DFT results

Compound	Space group	System	Method	Remark	Calculated Eg [eV]	experiment
cubic double perovskite strontium aluminum niobate	-	-1.5% biaxial strain in the (001) plane	DFT-HSE06	-	4.56	-
silicon tetrafluoride	C2/c, monoclinic	on the lattice of GeF4	GW (G₀W₀@r2SCAN)	-	13.17	-
manganese(II) oxide	Cm, monoclinic	at 4 GPa	DFT-HSE06	-	1.92	MnO (Fm-3m) at ambient pressure: band gap = 3.6 eV
PbMgSSe	R3m, rhombohedral	R3m order with 25% unlike pairs	DFT-PBEsol	-	0.17	-
CaCu2SiSe3Te	Ama2, orthorhombic	-	DFT (LDA)	-	0.81	-
MnIrCoSn	F-43m, cubic	-	DFT-HSE06	-	0.00	-
niobium diselenide	I4_1/a, tetragonal	-	B1WC	doubtful	0.54	NbSe2 (P63/mmc): band gap = 0 eV (a metal, no gap)
zinc-blende cadmium selenide	F-43m, cubic	+2.4% biaxial strain in the (110) plane, other dimensions held	mBEEF	-	1.05	unstrained CdSe (sphalerite, F-43m): band gap = 1.7 eV (300 K, direct)
Ni2ZnSi2	C2/m, monoclinic	-	DFT-PBEsol	-	0.00	-
B1 cadmium telluride	-	+1.5% biaxial strain in the (111) plane, other dimensions held	DFT-r2SCAN	-	0.00	unstrained CdTe (phase not stated): band gap = 1.44 eV (298 K, one of two phases listed, phase not identified)
GaAl3P2Sb2	Cm, monoclinic	+3% biaxial strain in the (001) plane	r2SCAN+D4	-	0.40	-
NiAgF4	C2/m, monoclinic	on the lattice of PdAgF4	PBEsol+SOC	-	0.00	-
BaLaFeTiO6	I-4	-	PBEsol+DMFT	not the ground state	2.33	-
Sr2PdH4	I4/mmm, tetragonal	-	DFT (LDA)	-	0.89	-
Co3AgCu4	Pmm2, orthorhombic	-	DFT-r2SCAN	-	0.00	-
MnRhCoGe	F-43m	-	v2-sregTM	-	0.00	-